Simulation summary

* CMoNTi3 (Imm2): CHGNet 0.3.0 (machine-learned potential) atomic volume 12.7 Å³/atom
* Al2C3Hf5 (R-3m), uniaxial [11-20] strain of -1.2%: DFT-PBE atomic volume 15.8 Å³/atom
* GaInNSb (P3m1): PET-OMat-S (machine-learned potential) atomic volume 22.4 Å³/atom
* 4H-Ge (P6_3/mmc): DFT-PBEsol atomic volume 22.8 Å³/atom [observed: Ge (Fd-3m): volume = 22.64 Å³/atom (298 K, diffraction)]
* Ag2MgSc (Fm-3m): PET-OMat-S (machine-learned potential) atomic volume 19.3 Å³/atom
* O6Pb2SnTi (Amm2): DFT-PBEsol atomic volume 13.1 Å³/atom
* EuPbS2 (R-3m): DFT-PBE atomic volume 26.5 Å³/atom
* Ni3Cu3Sn2 (Pm): PET-OMat-S (machine-learned potential) atomic volume 13.6 Å³/atom